DFT results

formula & symmetry & system & functional & remark & theoretical band gap [eV] & experiment \\
\hline
cubic PtPd3Ti4Ge4 & P-43m, #215 & - & HSE06 & - & 0.96 & - \\
InB3P4 & P-4m2 & - & HISS & - & 0.97 & - \\
BeZn2Te3 & P3m1 & at 0.5 GPa & HSE06 & - & 2.73 & - \\
monoclinic GaFe5 & C2/m, #12 & - & LDA & - & 0.00 & - \\
anatase (TiO2) & - & -0.8% biaxial strain in the (001) plane & HSE06 & - & 3.66 & unstrained TiO2 (anatase, I41/amd): band gap = 3.2 eV (bulk value) \\
InAl5As6 & P3m1 & - & HSE06 & - & 1.81 & - \\
trigonal ordered Zn0.5Hg0.5Se & P3m1, #156 & - & r2SCAN+SOC & doubtful: the gap is so narrow that the bands may be crossed or inverted & 0.05 & - \\
KLiSe & P-6m2 & - & HSE06 & - & 3.18 & - \\
tetragonal Zn3BeS4 & I-42m, #121 & - & GGA-PBEsol & - & 2.74 & - \\
GaAl4P5 & I-4 & - & HSE06 & - & 2.30 & - \\
tetragonal Tl3CuP2Te2 & P-4m2, #115 & - & HSE06 & doubtful: the k-points may have missed a band edge, or a crossing of bands & 0.18 & - \\
trigonal HgAcO6I & P312, #149 & -3% biaxial strain in the (0001) plane & DD-PBE0+SOC & - & 4.09 & - \\
MnZnSe2 & P-4m2 & - & HSE06 & not the ground state & 1.80 & - \\
trigonal ordered TiSi0.5Ge1.5 & P3m1, #156 & - & optB86b-vdW & doubtful: the gap is so narrow that the bands may be crossed or inverted & 0.10 & - \\
cubic MgRbCl3 & - & -1% biaxial strain in the (110) plane & DD-r2SCANH & - & 7.96 & - \\
orthorhombic Ga2InNAs2 & Imm2, #44 & +2.25% shear strain between [100] and [001] & mBEEF & - & 0.00 & - \\
rhombohedral ordered Na2S0.5Se0.5 & R-3m, #166 & - & GGA-PBEsol & - & 2.07 & - \\
CsAlSi & P-6m2 & - & optB88-vdW & - & 0.20 & - \\
trigonal GaAl2In3Sb6 & P31m, #157 & - & HSE06 & - & 0.76 & - \\
rhombohedral Al2NP & R3m, #160 & at 2.5 GPa & revTPSS & - & 0.00 & - \\
In3Ga2N4As & R3m & - & SOGGA11 & - & 0.00 & - \\
chalcopyrite ZnSnP2 & I-42d & +3% uniaxial strain along [110], other dimensions held & HISS+SOC & - & 1.80 & unstrained ZnSnP2 (I-42d): band gap = 1.66 eV \\
monoclinic PbMn10Si & C2/m, #12 & - & BLYP & - & 0.00 & - \\
trigonal Ba3S2Te & P-3m1, #164 & - & MVS & - & 2.06 & - \\
hexagonal Ga2Sc & P6/mmm, #191 & - & HSE12s & - & 0.00 & - \\
monoclinic Be2RbF5 & C2, #5 & +4.5% shear strain between [010] and [100] & PBEsol0 & - & 10.29 & - \\
hexagonal MoP & P-6m2, #187 & +1.5% shear strain between [0001] and [11-20] & r²SCAN & - & 0.00 & unstrained MoP (P-6m2): band gap = 0 eV (a metal, no gap) \\
triclinic HgCoC4N4Se3S & P1, #1 & on the lattice of CdHgC4N4Se3S & r2SCANh & - & 2.88 & - \\
tetragonal LiO & P42/mnm, #136 & - & HSE06 & - & 5.49 & LiO (P63/mmc): optical gap = 3.0 eV (powder, 295 K, UV/Vis diffuse reflectance) \\
KCuCl2 & R-3m & +2% biaxial strain in the (0001) plane & r²SCAN & - & 3.43 & - \\
monoclinic ordered RbNa0.5Li0.5ZnO2 & Cm, #8 & - & PBE0-1/3+SOC & - & 4.81 & - \\
tetragonal Al2SiSe & I-42d, #122 & - & GGA-PBEsol & - & 1.06 & - \\